{"compound": "triclinic K2Mo4O13", "method": "G0W0 with the Bethe-Salpeter equation (from r2SCAN)", "calculated G0W0+BSE optical gap [eV]": 3.59, "lowest direct excitonic transition energy from G₀W₀ and the Bethe–Salpeter equation [eV]": 3.65, "calculated E_b of the optical-gap exciton [eV]": 1.77}
{"compound": "Tl4HgTeSe2", "space_group": "Ibam, orthorhombic", "method": "r2SCAN+rVV10", "enthalpy of formation [eV atom⁻¹]": -0.36}
{"compound": "Cs2Ba(O2)2", "space_group": "Ibam", "method": "DFT (r2SCAN)", "atomic volume [Å³ per atom]": 22.2}
{"compound": "Ca2LaRuO6", "space_group": "P21, monoclinic", "method": "DFT (r2SCAN)", "atomic volume [Å³ per atom]": 13.2}
{"compound": "ZnFe2TcO6", "space_group": "R3", "method": "DFT (r2SCAN)", "enthalpy of formation [eV atom⁻¹]": -1.64}
{"compound": "PbS", "space_group": "I41/amd", "method": "hybrid DFT (HSE06)", "calculated E_g^dir [eV]": 1.79, "expt.": "PbS (rocksalt, Fm-3m): smallest direct gap = 0.41 eV (300 K, direct)"}
{"compound": "Sr2Fe3RhSi4", "space_group": "P-4m2, tetragonal", "method": "DFT (r2SCAN)", "ρ_calc [g cm⁻³]": 5.26, "E_compound − E_competing phases [meV atom⁻¹]": 96, "E_coh per atom [eV atom⁻¹]": 4.59, "total DOS at the Fermi energy [per eV per atom]": 0.46}
{"compound": "Ca2Lu2O5", "space_group": "Cmcm, orthorhombic", "method": "DFT (r2SCAN)", "ρ_calc [g cm⁻³]": 6.95, "E_compound − E_competing phases [meV atom⁻¹]": 37, "E_coh per atom [eV atom⁻¹]": 6.54}
{"compound": "VCoB3", "space_group": "Cmcm, orthorhombic", "method": "DFT (r2SCAN)", "atomic volume [Å³ per atom]": 7.7, "expt.": "volume = 7.95 Å³/atom (diffraction)"}
{"compound": "BiCoO3", "space_group": "Pbcm", "system": "transition: Néel", "method": "r2SCAN+U fit to orders, mean field", "mean-field Néel temperature T_N from energy mapping [K]": 605}
{"compound": "yttrium fluoroselenide", "space_group": "P63/mmc, hexagonal", "method": "DFT (r2SCAN)", "calculated band gap [eV]": 2.36}
{"compound": "LiLaZnAs2", "space_group": "P3m1, trigonal", "method": "r2SCAN+rVV10", "enthalpy of formation [eV atom⁻¹]": -1.08}
{"compound": "PTeO3F3", "space_group": "P21/c", "method": "DD-r2SCANH with spin-orbit coupling", "smallest vertical gap relative to the band gap E_g, both from DD-r2SCANH [eV]": 0.15}
{"compound": "Li5Cu3S4", "space_group": "P3m1", "method": "r2SCANh", "net magnetic moment μ [μB per atom]": 0.00}
{"compound": "IrSn", "space_group": "P21/m, monoclinic", "method": "DFT (PBE)", "net magnetic moment μ [μB per atom]": 0.00}
{"compound": "LaAlCrS4", "space_group": "I4/mcm, tetragonal", "method": "r2SCAN+rVV10", "enthalpy of formation [eV atom⁻¹]": -1.59}